First-principles data

DFT-PBE run on In2AsSb [R-3m] finished: unit-cell parameter a = 4.125 Å, cell parameter along the c axis = 21.49 Å, calculated density = 6.706 g/cm3, ⟨dNN⟩ = 2.928 Å, closest atom–atom distance = 2.872 Å
DFT (LDA) run on zinc-blende AlN(1 1 0) surface, film thickness 15.6 Å finished: calculated Eg (direct) = 2.812 eV; vs experiment: AlN (F-43m): smallest direct gap 5.93 eV (film, spectroscopic ellipsometry)
r2SCAN+D4 run on In4SbAs3 [P-43m] finished: ΔH_mix relative to InSb (F-43m) and InAs (F-43m) = 19.95 meV per atom
DFT-PBE run on NiAs-type CrSb(11-20) surface, film thickness 4.0 Å finished: ⟨dNN⟩ = 2.703 Å, distance between the top and bottom atomic planes of the slab = 2.926 Å, closest atom–atom distance = 2.703 Å
vdW-DF2 run on L10 NiFe(1 1 0) surface, film thickness 7.1 Å (remark: doubtful: it includes the strain energy of another functional's geometry) finished: E_surf = 2.10 J m-2
DFT-HSE06 run on Sn2SSe(11-20) surface [R-3m], film thickness 4.1 Å finished: valence band maximum below the vacuum level = 5.23 eV
MACE-MPA-0 (machine-learned potential) run on RuCoGeSi(1 0 0) surface [P2_1], film thickness 13.9 Å finished: E_surf = 1.84 J m-2
DFT-r2SCAN run on Cs3NbO8 [I-42m], Va_Cs[0] (8-fold site), 48 atoms/cell finished: net magnetic moment of the simulation cell (spin only) = 1 μ_B, highest spin magnetic moment among all atomic sites = 0.071 μ_B
DFT-PBEsol run on TaNbO5 [Pmc2_1], Ta_Nb[0], supercell size: 28 atoms, reference: pure elements (remark: doubtful) finished: defect formation enthalpy ΔHf = -0.49 eV
optB88-vdW run on Bi2Sb2S3Te3, sheet (remark: doubtful) finished: valence band maximum below the vacuum level = 6.27 eV
DFT-PBEsol run on W2Ta(10-10) surface [P-3m1], film thickness 3.9 Å finished: workfunction = 4.42 eV
DFT-PBEsol run on NaBiS2 [R-3m], (11-20) surface, 4.0 Å film finished: ⟨dNN⟩ = 2.569 Å, distance between the top and bottom atomic planes of the slab = 1.669 Å, closest atom–atom distance = 2.517 Å
DFT-PBE run on CdHgTe2 [R3m], Ga substituting for Hg, 1 in 7 (remark: doubtful) finished: energy of substitution = -0.13 eV
DFT (LDA) run on r-BN, two-dimensional structure, 2 layers thick (remark: doubtful) finished: electron affinity χ = 2.03 eV; vs experiment: BN (cubic, F-43m): electron affinity -0.3 eV
DFT-PBE run on GaAl3B2P6 [Cm] finished: unit-cell parameter a = 13.71 Å, lattice constant b = 3.612 Å, cell parameter along the c axis = 8.767 Å, calculated density = 2.836 g/cm3, ⟨dNN⟩ = 2.151 Å, β angle of the conventional unit cell = 105.0 degrees
DFT (LDA) run on Cu2O [Cmme], Cl_O, +2.4% biaxial strain in the (110) plane, 1/8 doping (remark: doubtful: it includes the strain energy of another functional's geometry) finished: energy of substitution = 2.93 eV
rev-vdW-DF2 run on NbWGe2Si2 [Cm], (010) surface, 4.9 Å film finished: workfunction = 4.85 eV
DFT-PBEsol run on LiCdSn [P63/mmc], (11-20) surface, 7.2 Å film finished: E_surf = 0.55 J m-2
revPBE run on Pd2Au [Cmcm], (001) surface, 7.9 Å film (remark: doubtful: it includes the strain energy of another functional's geometry) finished: E_surf = 1.21 J m-2
revPBE run on CaGaGeH(11-20) surface [P3m1], film thickness 8.3 Å (remark: doubtful: it includes the strain energy of another functional's geometry) finished: E_surf = 0.59 J m-2
DFT-PBE run on Zr3CN2(10-10) surface [P-3m1], film thickness 5.6 Å finished: workfunction = 3.58 eV
DFT-PBE run on Ga6SeS5, sheet finished: ΔE_mix vs. isostructural 2D GaSe and 2D GaS = 2.182 meV per atom
DFT-PBEsol run on Al2Ru [Fm-3m], (110) surface, 10.2 Å film finished: workfunction = 4.49 eV
PBE+D3(BJ) run on WSeTe [P6_3mc], two-dimensional structure, 1L nanosheet (remark: doubtful) finished: valence band maximum below the vacuum level = 4.57 eV